Simulation summary

Q: What does MACE-MPA-0 (machine-learned potential) give for tetragonal RuPd$_2$NiGe$_2$ (P$\bar{4}$m2, #115)?
A: The elastic constant C$_{44}$ is 32.70 GPa.

Q: What does GGA-PBEsol give for the (010) facet of orthorhombic RuWO$_5$ (Amm2, #38) (7.8 Å thick film)?
A: The DOS near E$_F$ (about ±0.2 eV) is 0.209 states/eV per atom.

Task: estimate the r2SCAN meta-GGA result for the (001) facet of rock salt SnSe (15.0 Å thick film).
Answer: surface formation energy 0.20 J m-2

Q: What does GGA-PBE give for CsK3I2Br2 (I4/mmm)?
A: The m$_e$* is 0.38 m₀.

Q: What does GGA-PBEsol give for a neutral zinc antisite on the cadmium site (Zn$_{Cd}$) (site 1 of 3) in monoclinic ZnCd$_3$S$_4$ (Cm, #8) (32-atom host supercell, chemical potentials taken from the elemental phases)?
A: The E$_{form}$ is -0.33 eV.

Task: estimate the SevenNet-l3i5+D3(BJ) (machine-learned potential) result for monoclinic Bi$_2$Sb$_2$Se$_3$Te$_3$ (Cm, #8).
Answer: formation energy per atom -0.26 eV/atom

Q: What does GGA-PBE give for the (110) facet of half-Heusler YAuPb (11.9 Å thick film) (remark: doubtful: it includes the strain energy of another functional's geometry)?
A: The surface formation energy is 1.09 J m-2.

Q: What does PET-OMAD-S+D3(BJ) (machine-learned potential) give for monoclinic Bi$_4$Se$_3$ (C2/m, #12) (remark: doubtful)?
A: The V/N is 28.0 Å3/atom.
In experiments on Bi4Se3 (R-3m), the volume is 30.08 Å³/atom (diffraction).

Task: estimate the MACE-MPA-0 (machine-learned potential) result for a tantalum atom occupying a hafnium lattice site (Ta$_{Hf}$) (4-fold site) in tetragonal Hf$_2$SnSiO$_8$ (I$\bar{4}$m2, #119) (1 out of 4).
Answer: substitution energy 2.17 eV

Q: What does EAM (force field) give for orthorhombic TiCoNi$_2$Al$_2$ (Amm2, #38)?
A: The softest optical mode frequency at q = 0 (negative if unstable) is -72.10 cm^-1.

Q: What does GGA-PBE give for trigonal ZnCdSe$_2$ (P3m1, #156)?
A: The unit cell dimension a is 4.207 Å and the cell length c is 13.92 Å.

Q: What does GGA-PBE give for the (11$\bar{2}$0) facet of hexagonal TaNbP$_2$ (P$\bar{6}$m2, #187) (4.9 Å thick film) (remark: doubtful: it includes the strain energy of another functional's geometry)?
A: The surface formation energy is 2.41 J m-2.

Q: What does GGA-PBEsol give for the (11$\bar{2}$0) facet of hexagonal Na$_6$SbBi (P$\bar{6}$m2, #187) (5.4 Å thick film)?
A: The mean nearest-neighbour distance is 3.066 Å, the film thickness measured between the outermost atomic centers is 3.312 Å and the shortest nearest-neighbor distance is 2.983 Å.

Q: What does SCC-DFTB (tight binding) give for the neutral carbon self-interstitial (C$_{i}$) in bct C (I4/mmm, #139) (32-atom host supercell, chemical potentials taken from the elemental phases)?
A: The E$_{form}$ is 11.09 eV.

Task: estimate the r2SCAN meta-GGA result for the (11$\bar{2}$0) facet of trigonal CaBe$_2$As$_2$ (P$\bar{3}$m1, #164) (5.8 Å thick film).
Answer: electron affinity 3.23 eV

Q: What does GGA-PBE give for a carbon atom occupying a nitrogen lattice site (C$_{N}$) in willemite-II Si$_3$N$_4$ (1 out of 16)?
A: The maximum local spin moment is 0.222 Bohr magnetons.

Q: What does GGA-PBEsol give for orthorhombic Hf$_2$SnGeO$_8$ (Immm, #71)?
A: The m$_e$* is 0.32 m₀.

Q: What does HSE06@PBE give for trigonal Cd$_2$HgS$_3$ (P3m1, #156)?
A: The theoretical largest E$_g$ near the Fermi energy is 1.260 eV and the theoretical HOMO-LUMO gap is 1.260 eV.

Q: What does GGA-PBE give for a neutral indium monovacancy (V$_{In}$) (site 1 of 2) in trigonal InAlP$_2$ (P3m1, #156) (32-atom simulation cell) (remark: doubtful: the moment doesn't fit the electron count, so bands are partly filled on this k-mesh)?
A: The total spin magnetic moment of the cell is 1.143 Bohr magnetons and the maximum local spin moment is 0.292 Bohr magnetons.

Q: What does PBE0@PBE give for orthorhombic In$_5$P$_4$As (Imm2, #44)?
A: The theoretical energy gap is 1.44 eV.

Q: What does HSE06@PBE give for a two-dimensional structure of portlandite CaH$_2$O$_2$ (number of layers: 2)?
A: The theoretical energy gap is 5.37 eV.

Q: What does PET-OMat-S (machine-learned potential) give for a gold substitutional (Au$_{Cu}$) in Cu (1 out of 27)?
A: The substitution energy is -0.03 eV.

Task: estimate the GGA-PBE result for the (11-20) surface of Sn2GePb (P3m1) (4.6 Å film).
Answer: theoretical energy gap 0.15 eV

Q: What does GGA-PBE give for Co3Fe (Pm-3m)?
A: The DOS near E$_F$ (about ±0.2 eV) is 1.058 states/eV per atom, the spin polarization P close to the Fermi level is -53.91 % and the maximum local spin moment is 2.526 Bohr magnetons.